Calculated properties

compound, space group, case, method, remark, calculated band gap Eg [eV], observed
ordered Nb0.25Ta0.75Si, "Pmm2, #25", -, PBE, -, 0.00, -
iridium cobalt silicide (IrCoSi4), "R-3m, #166", -, PBEsol, -, 0.00, -
InP3O9 (indium metaphosphate), "Cc, #9", -, PBE+D3, -, 4.41, InP3O9 (phase not stated): band gap 5.6 eV
SnPbSi2Ge4, I-4, -, rSCAN, -, 0.16, -
L12 PdAu3, Pm-3m, "(111) surface, 9.5 Å film", PBE, -, 0.00, -
PbHg2SeTe2, Cm, -, r2SCAN, -, 0.70, -
barium aluminum silicide (Ba3Al2Si2), "Immm, #71", "(100) surface plane, 4.3 Å thick film", r2SCAN+rVV10, -, 0.00, -
W-Au compound WAu3, "Fm-3m, #225", -, r2SCAN, -, 0.00, -
Ti-Ru-Ni-Al compound TiRuNiAl, "P4mm, #99", "(110) surface plane, 6.5 Å thick film", PBE, -, 0.00, -
Be-Ga-Ti compound Be2GaTi3, "P-3m1, #164", -, PBE, -, 0.00, -
cinnabar-type mercury telluride, -, "(10-10) surface plane, 6.8 Å thick film", HSE06@PBE, -, 1.20, "bulk HgTe (zincblende, F-43m): band gap 0.0 eV (298 K, zero-gap, direct)"
WSeS (tungsten sulfoselenide), "Cm, #8", -, HSE06@PBE, -, 1.32, "WSeS (P3m1): optical gap 1.84 eV (film, 1 layer, photoluminescence band centre)"
SnGe2S4O2, P1, -, MS2, -, 1.91, -
InAl4P5, R3m, -, PBE, -, 1.14, -
ordered In0.5Ga1.5O3, "R3, #146", -, PBE0@PBE, -, 4.16, In0.5Ga1.5O3 (alloy): band gap 4.55 eV (film)
monoclinic HfO2, P21/c, "(001) surface, 5.3 Å film", HSE06, doubtful: a label or description may not fit the structure that was computed, 5.87, "bulk HfO2 (monoclinic, P21/c): band gap 5.7 eV"